## AgY$_3$S$_3$TeSe in P$\bar{6}$
PET-OMAD-S (machine-learned potential) results
E$_f$: -1.17 eV atom⁻¹

## Co$_7$Ni in Pmm2, +0.75% biaxial strain in the (001) plane
PBEsol results
mean atomic volume: 10.4 Å^3/atom

## In$_4$GaP$_2$Sb$_3$ in R3m
PBE+D3(BJ) results
calculated bandgap: 0.00 eV

## W$_3$MoSi$_8$ in C2/m, at 10 GPa
revTPSS results
electronic density of states near the Fermi level (within about 0.4 eV): 0.107 states/eV per atom

## KLaHf2O6 in Fm-3m
PBEsol results
remark: doubtful
hole effective mass m$_h$* harmonically averaged over directions: 1.330 mₑ

## Co$_3$Pd$_2$ in I4/mmm, spins ferromagnetic
PBEsol results
mean atomic volume: 12.2 Å^3/atom

## hexagonal close-packed nickel
EAM (force field) results
mean atomic volume: 11.0 Å^3/atom
experimental value: Ni (Fm-3m): volume = 10.94 Å³/atom (293 K, diffraction)

## ZrTiO4 in C2/m, -0.75% biaxial strain in the (010) plane
r2SCAN results
mean atomic volume: 13.2 Å^3/atom